r2SCAN+rVV10 gives rhombohedral ReBr3 (R-3m, #166) a pressure derivative of the highest mode frequency of 2.0 cm-1/GPa, a −∂ln ν/∂ln V for the topmost phonon mode of 0.09, a lowest Grüneisen parameter among modes from 50 cm-1 upward of -0.2 and a B of 13 GPa. r2SCAN+U predicts that thortveitite-type Mn2V2O7 has a pressure derivative of the highest mode frequency of -1.9 cm-1/GPa, a −∂ln ν/∂ln V for the topmost phonon mode of -0.20 and a B of 94 GPa. r2SCAN gives PbCl2-type CaF2 a pressure derivative of the highest mode frequency of 4.6 cm-1/GPa, a −∂ln ν/∂ln V for the topmost phonon mode of 0.92, a lowest Grüneisen parameter among modes from 50 cm-1 upward of 0.14 and a B of 85 GPa. Experiment gives it a bulk modulus of 74 GPa (α-PbCl2 type, high-pressure phase, extrapolated to zero pressure). r2SCAN gives Gd3CdAlS7 (P63) a pressure derivative of the highest mode frequency of 7.3 cm-1/GPa, a −∂ln ν/∂ln V for the topmost phonon mode of 0.93, a lowest Grüneisen parameter among modes from 50 cm-1 upward of 0.46 and a B of 59 GPa. r2SCAN predicts that base-centered orthorhombic (BCO) TiNi has a pressure derivative of the highest mode frequency of 3.2 cm-1/GPa, a −∂ln ν/∂ln V for the topmost phonon mode of 2.08, a lowest Grüneisen parameter among modes from 50 cm-1 upward of 0.8 and a B of 165 GPa. Measurements on TiNi (phase not stated) find a bulk modulus of 140 GPa. r2SCAN gives tetragonal Nb3B2 (P4/mbm, #127) a pressure derivative of the highest mode frequency of 4.4 cm-1/GPa, a −∂ln ν/∂ln V for the topmost phonon mode of 1.67, a lowest Grüneisen parameter among modes from 50 cm-1 upward of 1.08 and a B of 243 GPa. r2SCAN gives Gd2S3-type Sc2O3 (Pnma) a pressure derivative of the highest mode frequency of 3.9 cm-1/GPa, a −∂ln ν/∂ln V for the topmost phonon mode of 1.00, a lowest Grüneisen parameter among modes from 50 cm-1 upward of 0.38 and a B of 175 GPa. Experimentally, Sc2O3 (Ia-3) has a bulk modulus of 198 GPa (single crystal, equation of state). r2SCAN gives alpha-Cu(NO3)2 a pressure derivative of the highest mode frequency of -1.1 cm-1/GPa, a −∂ln ν/∂ln V for the topmost phonon mode of -0.01, a lowest Grüneisen parameter among modes from 50 cm-1 upward of -0.02 and a B of 16 GPa. r2SCAN+rVV10 predicts that orthorhombic ScInS3 (Cmc21, #36) has a pressure derivative of the highest mode frequency of 6.2 cm-1/GPa, a −∂ln ν/∂ln V for the topmost phonon mode of 0.59, a lowest Grüneisen parameter among modes from 50 cm-1 upward of -0.2 and a B of 35 GPa. r2SCAN+U+rVV10 predicts that trigonal MnCr2O8 (P-3, #147) has a pressure derivative of the highest mode frequency of 1.1 cm-1/GPa, a −∂ln ν/∂ln V for the topmost phonon mode of 0.03, a lowest Grüneisen parameter among modes from 50 cm-1 upward of -0.02 and a B of 30 GPa. r2SCAN predicts that rhombohedral Gd6MoO12 (R-3, #148) has a pressure derivative of the highest mode frequency of 4.6 cm-1/GPa, a −∂ln ν/∂ln V for the topmost phonon mode of 0.93, a lowest Grüneisen parameter among modes from 50 cm-1 upward of 0.77 and a B of 149 GPa. r2SCAN gives AuBe5-type ZrCu5 a pressure derivative of the highest mode frequency of 4.5 cm-1/GPa, a −∂ln ν/∂ln V for the topmost phonon mode of 1.97, a lowest Grüneisen parameter among modes from 50 cm-1 upward of 1.0 and a B of 155 GPa. r2SCAN gives orthorhombic ZnGeAsP (I212121, #24) a pressure derivative of the highest mode frequency of 6.3 cm-1/GPa, a −∂ln ν/∂ln V for the topmost phonon mode of 1.34, a lowest Grüneisen parameter among modes from 50 cm-1 upward of -0.9 and a B of 77 GPa. r2SCAN+U gives orthorhombic MnAl2TeO8 (Cmmm, #65) a pressure derivative of the highest mode frequency of 5.2 cm-1/GPa, a −∂ln ν/∂ln V for the topmost phonon mode of 1.34, a lowest Grüneisen parameter among modes from 50 cm-1 upward of -2.5 and a B of 212 GPa. r2SCAN+rVV10 predicts that beta-V2O5 (P21/m) has a pressure derivative of the highest mode frequency of 0.7 cm-1/GPa, a −∂ln ν/∂ln V for the topmost phonon mode of 0.03, a lowest Grüneisen parameter among modes from 50 cm-1 upward of -0.41 and a B of 44 GPa. Measurements on V2O5 (Pmmn) find a bulk modulus of 50 GPa. r2SCAN predicts that rhombohedral CaGa2As2 (R-3m, #166) has a pressure derivative of the highest mode frequency of 5.0 cm-1/GPa, a −∂ln ν/∂ln V for the topmost phonon mode of 1.10, a lowest Grüneisen parameter among modes from 50 cm-1 upward of 0.6 and a B of 62 GPa. r2SCAN gives Au2InGa2 (P63/mmc) a pressure derivative of the highest mode frequency of 4.1 cm-1/GPa, a −∂ln ν/∂ln V for the topmost phonon mode of 2.20, a lowest Grüneisen parameter among modes from 50 cm-1 upward of 2.2 and a B of 89 GPa. r2SCAN gives MgPt3O6 (Cmmm) a pressure derivative of the highest mode frequency of 4.8 cm-1/GPa, a −∂ln ν/∂ln V for the topmost phonon mode of 1.38, a lowest Grüneisen parameter among modes from 50 cm-1 upward of 0.6 and a B of 211 GPa. r2SCAN+U gives Ni2Sc2O7 (Fd-3m) a pressure derivative of the highest mode frequency of 5.0 cm-1/GPa, a −∂ln ν/∂ln V for the topmost phonon mode of 1.59, a lowest Grüneisen parameter among modes from 50 cm-1 upward of 0.75 and a B of 232 GPa. r2SCAN predicts that tetragonal TbNi2Ge2 (I4/mmm, #139) has a pressure derivative of the highest mode frequency of 3.4 cm-1/GPa, a −∂ln ν/∂ln V for the topmost phonon mode of 1.72, a lowest Grüneisen parameter among modes from 50 cm-1 upward of 1.58 and a B of 130 GPa. r2SCAN gives orthorhombic CdCrO4 (Cmcm, #63) a pressure derivative of the highest mode frequency of 2.8 cm-1/GPa, a −∂ln ν/∂ln V for the topmost phonon mode of 0.15, a lowest Grüneisen parameter among modes from 50 cm-1 upward of -2.2 and a B of 53 GPa. r2SCAN gives triclinic Sr2Sc2(B2O5)(BO3)2 (P-1, #2) a pressure derivative of the highest mode frequency of 5.9 cm-1/GPa, a −∂ln ν/∂ln V for the topmost phonon mode of 0.44, a lowest Grüneisen parameter among modes from 50 cm-1 upward of -3.2 and a B of 102 GPa. r2SCAN predicts that tetragonal Sr3Cu2Fe2O5S2 (I4/mmm, #139) has a pressure derivative of the highest mode frequency of 6.1 cm-1/GPa, a −∂ln ν/∂ln V for the topmost phonon mode of 0.85, a lowest Grüneisen parameter among modes from 50 cm-1 upward of 0.51 and a B of 102 GPa. r2SCAN gives YNiSn (Pnma) a pressure derivative of the highest mode frequency of 4.0 cm-1/GPa, a −∂ln ν/∂ln V for the topmost phonon mode of 1.79, a lowest Grüneisen parameter among modes from 50 cm-1 upward of 0.7 and a B of 96 GPa. r2SCAN gives trigonal BaZnO2 (P3121, #152) a pressure derivative of the highest mode frequency of 8.8 cm-1/GPa, a −∂ln ν/∂ln V for the topmost phonon mode of 1.30, a lowest Grüneisen parameter among modes from 50 cm-1 upward of -0.1 and a B of 93 GPa. r2SCAN+rVV10 predicts that tetragonal Mg2HgZn2Se5 (I-4m2, #119) has a pressure derivative of the highest mode frequency of 6.5 cm-1/GPa, a −∂ln ν/∂ln V for the topmost phonon mode of 1.10, a lowest Grüneisen parameter among modes from 50 cm-1 upward of -1.8 and a B of 58 GPa. r2SCAN predicts that triclinic BaAl2(P2O7)2 (P-1, #2) has a pressure derivative of the highest mode frequency of 3.0 cm-1/GPa, a −∂ln ν/∂ln V for the topmost phonon mode of 0.16, a lowest Grüneisen parameter among modes from 50 cm-1 upward of 0.16 and a B of 67 GPa. r2SCAN+rVV10 predicts that hexagonal Cs3In2Br9 (P63/mmc, #194) has a pressure derivative of the highest mode frequency of 8.3 cm-1/GPa, a −∂ln ν/∂ln V for the topmost phonon mode of 0.59, a lowest Grüneisen parameter among modes from 50 cm-1 upward of 0.4 and a B of 15 GPa. r2SCAN gives hexagonal Nb7Ru6B8 (P6/m, #175) a pressure derivative of the highest mode frequency of 4.1 cm-1/GPa, a −∂ln ν/∂ln V for the topmost phonon mode of 1.78, a lowest Grüneisen parameter among modes from 50 cm-1 upward of 1.31 and a B of 290 GPa. r2SCAN predicts that A15 Nb3Te has a pressure derivative of the highest mode frequency of 3.0 cm-1/GPa, a −∂ln ν/∂ln V for the topmost phonon mode of 1.98, a lowest Grüneisen parameter among modes from 50 cm-1 upward of 1.37 and a B of 176 GPa. r2SCAN+rVV10 gives orthorhombic TeF4 (P212121, #19) a pressure derivative of the highest mode frequency of 0.2 cm-1/GPa, a −∂ln ν/∂ln V for the topmost phonon mode of 0.01, a lowest Grüneisen parameter among modes from 50 cm-1 upward of -0.3 and a B of 19 GPa. r2SCAN+rVV10 predicts that monoclinic Rb2Hg2PdCl8 (C2/m, #12) has a pressure derivative of the highest mode frequency of 0.0 cm-1/GPa, a −∂ln ν/∂ln V for the topmost phonon mode of 0.00, a lowest Grüneisen parameter among modes from 50 cm-1 upward of -0.13 and a B of 18 GPa.